triclinic Hf11N12 [P-1, #2]
functional: r2SCAN+rVV10
formation energy: -1.99 eV/atom

monoclinic Cu2MgIn2S5(312) [Cm, #8]
functional: r2SCAN
surface energy: 0.56 J/m2

grossite (CaAl4O7)
functional: a calculation of effective masses (r2SCAN on HSE06's structure, without spin-orbit coupling)
remark: or more
hole mass in the heaviest direction: 50 mₑ

trigonal Mg4Mo2O9 [P-3c1, #165], non-spin-polarized
functional: r2SCAN+U
density: 4.58 g/cm³

tetragonal Ta2Se [P4/nmm, #129]
functional: r2SCAN
net magnetic moment: 0.00 μB/atom

Pd3Pt2 [I4/mmm], (001) surface
functional: PBEsol
work function: 5.20 eV

Nd2SiS [I41/amd]
functional: HSE06
remark: 4f levels left out
calculated band gap: 0.00 eV

rhombohedral ordered MgSe0.75S0.25(11-20) [R3m, #160]
functional: r2SCAN+rVV10
surface energy: 0.65 J/m2

tetragonal ordered Ba0.9375Sr0.0625Cu2O2 [I-4m2, #119]
functional: HSE06
calculated band gap: 2.60 eV

In2Te [P-3m1], interstitial Cl
functional: r2SCAN+rVV10
remark: with the framework broken
binding energy of one added Cl atom: 1.00 eV

orthorhombic MgZn2O3 [Cmc21, #36]
functional: r2SCAN+rVV10
formation energy: -2.08 eV/atom

CuTaS3 [Pnma]
functional: HSE06+D3
calculated band gap: 1.15 eV
experiment: optical gap 1.0 eV (roughly, at an unstated temperature, by diffuse reflectance, on a powder)